Simulation summary

When Mg₂CdZnO₄ (R3̄m, No. 166) is calculated with RPBE, the bulk modulus K is 125 GPa. We ran Stillinger-Weber (force field) on Cd₂ZnS₃ (P3m1, No. 156) and found that its bulk modulus K is 74 GPa. We ran PBE on InGaAlAs₃ (P3m1, No. 156) (on the lattice of InGaAlSb3) and found that its bulk modulus K is 15 GPa. When W3MoSe6Te2 (Pmm2) is calculated with PBE+D3(BJ), the bulk modulus K is 54 GPa. When TiNbC₂ (P4/mmm, No. 123) is calculated with PBEsol, the bulk modulus K is 296 GPa. Experimentally, Ru (hcp, P63/mmc) has a bulk modulus of 320.8 GPa. We ran PBE on fcc Ru and found that its bulk modulus K is 311 GPa. We ran MACE-MPA-0 (machine-learned potential) on Mg₃ZnSn₂O₈ (R3̄m, No. 166) and found that its bulk modulus K is 150 GPa. We ran PBE+D3(BJ) on HfZr₃S₂Se₆ (Pm, No. 6) and found that its bulk modulus K is 37 GPa. We ran SevenNet-0 (machine-learned potential) on PbGa5P4 (R3m) and found that its bulk modulus K is 54 GPa. When Co₂NiPt (I4/mmm, No. 139) is calculated with EAM (force field), the bulk modulus K is 196 GPa. When Pb3HgSe4 (R-3m) is calculated with GFN1-xTB (tight binding) (remark: doubtful: the cell is unstable against strain in DFT), the bulk modulus K is 88 GPa. We ran PET-MAD-S 1.6 (machine-learned potential) on Ga₇P₄Sb₃ (Cm, No. 8) and found that its bulk modulus K is 63 GPa. When MgZnGe₄O₁₀ (Amm2, No. 38) is calculated with rigid-ion Morse (force field), the bulk modulus K is 187 GPa. We ran PBEsol on LiCu₃O₂ (R3̄m, No. 166) and found that its bulk modulus K is 96 GPa. We ran MACE-MPA-0 (machine-learned potential) on Pb₃HfTi₂O₉ (Pmm2, No. 25) and found that its bulk modulus K is 70 GPa. In experiments on unstrained BaBr2 (Pnma), the bulk modulus is 38.6 GPa. We ran PBEsol on BaBr2 (P-62m) (on the lattice of BaCl2) and found that its bulk modulus K is 61 GPa. When Ca₂TiSnO₆ (P4/mmm, No. 123) is calculated with PBEsol, the bulk modulus K is 175 GPa. In experiments on Sn (I41/amd), the bulk modulus is 52 GPa (polycrystal, annealed, commercial purity). When Sn (P6₃/mmc, No. 194) is calculated with r2SCAN, the bulk modulus K is 43 GPa. When MgZr₃ (Pm3̄m, No. 221) is calculated with EAM (force field), the bulk modulus K is 107 GPa. We ran PET-OMat-S (machine-learned potential) on GaAlN2 (P4/mmm) (on the lattice of ScAlN2) and found that its bulk modulus K is 131 GPa. We ran MACE-MPA-0 (machine-learned potential) on Mo₃Co₃Ge₂Si (P6̄, No. 174) and found that its bulk modulus K is 221 GPa. We ran PET-OMat-S (machine-learned potential) on InGaAs₂ (P3m1, No. 156) and found that its bulk modulus K is 49 GPa. In the lab, MgO (Fm-3m) shows a bulk modulus of 160 GPa (NaCl-type cubic, powder, 300 K, synchrotron XRD in diamond-anvil cell). When MgO (Fm-3m) is calculated with r2SCAN, the bulk modulus K is 171 GPa. When Ta₂Br (C2/m, No. 12) is calculated with SevenNet-l3i5 (machine-learned potential), the bulk modulus K is 142 GPa. When In₃Sb₂As (P3m1, No. 156) is calculated with PBE, the bulk modulus K is 40 GPa. As measured, PbSO4 (Pnma) has a bulk modulus of 59 GPa (synchrotron X-ray diffraction in a diamond anvil cell). We ran SevenNet-l3i5 (machine-learned potential) on PbSO₄ (Pmn2₁, No. 31) and found that its bulk modulus K is 28 GPa. When NiSi₂ (Fm3̄m, No. 225) is calculated with r2SCAN, the bulk modulus K is 162 GPa. We ran r2SCAN on CaAl2Si2-type BaCd₂As₂ and found that its bulk modulus K is 51 GPa. Experimentally, AlP (F-43m) has a bulk modulus of 95 GPa. When wurtzite AlP is calculated with LDA, the bulk modulus K is 90 GPa. When ZrNbC₂ (P4/mmm, No. 123) is calculated with vdW-DF, the bulk modulus K is 244 GPa. When Hf₄TiCN₄ (R3m, No. 160) is calculated with SevenNet-l3i5 (machine-learned potential), the bulk modulus K is 243 GPa. We ran SevenNet-l3i5 (machine-learned potential) on K₂Na₂OCl₂ (I4/mmm, No. 139) and found that its bulk modulus K is 18 GPa.